hybrid DFT (HSE06) predicts that TiCo2P2 in P-3m1, #164 has a lowest optical phonon at the zone centre (negative if imaginary) of 197.3 cm⁻¹.
DFT (r2SCAN) gives Al2TeSe4 in I4/m (-3% uniaxial strain along [110], other dimensions held) an energy relative to the unstrained cell of 3.037 meV/atom and a uniaxial stress, positive in tension of -1.276 GPa.
r2SCAN+D3(BJ) predicts that KYLuF7 in Amm2, #38 has a highest zone-centre vibration of the computed cell of 535.0 cm⁻¹.
BLYP gives MgAl4 in I4/m, #87 a density of states within about 0.2 eV of the Fermi level of 0.454 states/eV per atom.
HSE12 gives CaZnSn in F-43m, #216 a volume of 25.0 Å³/atom. In the lab, CaZnSn (P63mc) shows a volume of 23.86 Å³/atom (diffraction).
BEEF-vdW predicts that alpha-tungsten hemicarbide in P-3m1, #164 has a volume of 12.7 Å³/atom.
DFT (PBEsol) predicts that CdAl4P4Se in R3m has an elastic constant C13 of 45.97 GPa, an elastic constant C33 of 154.3 GPa, an elastic constant C44 of 31.08 GPa, a Poisson's ratio (Hill average) of 0.296, a longitudinal speed of sound in a polycrystal of 6.300 km/s and a transverse speed of sound in a polycrystal of 3.389 km/s.
PET-OMat-S (machine-learned potential) gives Al5P2AsSb2 in R3m, #160 (-1% biaxial strain in the (0001) plane) an energy relative to the unstrained cell of 1.986 meV/atom and a mean in-plane stress, positive in tension of -1.302 GPa.
N12-SX predicts that Zn2Hg2Se3Te in P3m1, #156 has a calculated smallest direct gap of 0.546 eV and a hole mass (harmonic mean over directions) of 0.153 m_e.
DFT (PBEsol) gives Rb2CdF4 in I4/mmm, #139 a lowest optical phonon at the zone centre (negative if imaginary) of 43.41 cm⁻¹, a mean electronic relative permittivity of 2.289, a long-wavelength refractive index (mean over directions) of 1.513 and a birefringence (extraordinary less ordinary index) of -0.004.
DFT (LDA) predicts that germanium(II) bromide in P212121, #19 has a lowest optical phonon at the zone centre (negative if imaginary) of 35.26 cm⁻¹.
BEEF-vdW predicts that PdCu4Sb in F-43m has a volume of 14.7 Å³/atom.